Q: What does GGA-PBEsol give for PdFe (space group R-3m)?
A: The density is 10.19 g/cm³, the mean distance to the nearest neighbour is 2.642 Å, the lattice constant a is 2.668 Å, the lattice constant c is 12.88 Å and the mean distance from the Pd site to its 12 nearest neighbours is 2.655 Å.

Q: What does GGA-PBEsol give for Sn3SiC4 (space group P-43m) (+0.75% biaxial strain in the (001) plane)?
A: The density is 6.211 g/cm³, the mean distance to the nearest neighbour is 2.024 Å, the shortest distance from Si to its first shell of neighbours is 1.933 Å, the longest distance from Si to its first shell of neighbours is 1.933 Å and the strain normal to the (001) plane is -0.677 %.

Task: estimate the GGA-PBEsol result for Hf5CAs4 (space group R-3m).
Answer: density 11.28 g/cm³, mean distance to the nearest neighbour 2.571 Å, lattice constant a 3.607 Å, lattice constant c 47.19 Å and mean distance from the As site to its 6 nearest neighbours 2.674 Å

Task: estimate the r2SCAN meta-GGA result for Sr2PbNbO6 (space group Fm-3m).
Answer: density 6.303 g/cm³, mean distance to the nearest neighbour 2.202 Å, lattice constant a 8.444 Å and mean distance from the Nb site to its 6 nearest neighbours 1.970 Å

Experiment gives Sn3N4 (Fd-3m) a density of 7.42 g/cm³ (γ, spinel) and a = 9.014 Å (powder X-ray diffraction).
Task: estimate the r2SCAN meta-GGA result for spinel Sn3N4 (space group Fd-3m).
Answer: density 7.396 g/cm³, mean distance to the nearest neighbour 2.123 Å, lattice constant a 9.046 Å and shortest distance from Sn to another atom 2.099 Å

In the lab, CaCO3 (R-3c) shows a density of 2.71 g/cm³ (trigonal (marble)) and a = 4.987, c = 17.034 Å (298 K, diffraction).
Task: estimate the GGA-PBE result for calcite (calcium carbonate).
Answer: density 2.615 g/cm³, mean distance to the nearest neighbour 1.517 Å, lattice constant a 5.054 Å, lattice constant c 17.25 Å and mean distance from the Ca site to its 6 nearest neighbours 2.387 Å

Experimentally, VBr3 (R-3) has a density of 4.2 g/cm³ (293 K, pyknometry) and a = 6.4, c = 18.53 Å.
Task: estimate the rev-vdW-DF2 result for VBr3 (space group R-3).
Answer: density 4.571 g/cm³, mean distance to the nearest neighbour 2.527 Å, lattice constant a 6.338 Å, lattice constant c 18.21 Å and mean distance from the V site to its 6 nearest neighbours 2.528 Å

Task: estimate the GGA-PBEsol result for NbMo3 (space group Pm-3n).
Answer: density 9.800 g/cm³, mean distance to the nearest neighbour 2.601 Å, lattice constant a 5.053 Å and mean distance from the Nb site to its 12 nearest neighbours 2.825 Å

Q: What does GGA-PBE give for NaCuH2Te2 (space group Pccm)?
A: The density is 3.752 g/cm³, the mean distance to the nearest neighbour is 2.013 Å, the lattice constant a is 6.467 Å, the lattice constant b is 6.680 Å, the lattice constant c is 7.044 Å and the mean distance from the Te site to its first shell of neighbours is 1.711 Å.

Q: What does GGA-PBEsol give for Ca3TaO4 (space group Pm-3m)?
A: The density is 6.179 g/cm³, the mean distance to the nearest neighbour is 2.306 Å, the lattice constant a is 4.612 Å and the mean distance from the Ta site to its 6 nearest neighbours is 2.306 Å.

In the lab, unstrained GaSb (F-43m) shows a density of 5.613 g/cm³ (300 K).
Task: estimate the GGA-PBEsol result for zinc-blende GaSb (space group F-43m) (+1.6% uniaxial strain along [001]).
Answer: density 5.533 g/cm³, mean distance to the nearest neighbour 2.653 Å, shortest distance from Ga to its first shell of neighbours 2.653 Å, longest distance from Ga to its first shell of neighbours 2.653 Å and mean transverse strain -0.439 %

Q: What does GGA-PBEsol give for Ba2Bi (space group I4/mmm)?
A: The density is 6.150 g/cm³, the mean distance to the nearest neighbour is 3.586 Å, the lattice constant a is 5.234 Å, the lattice constant c is 19.07 Å and the mean distance from the Ba site to its first shell of neighbours is 3.707 Å.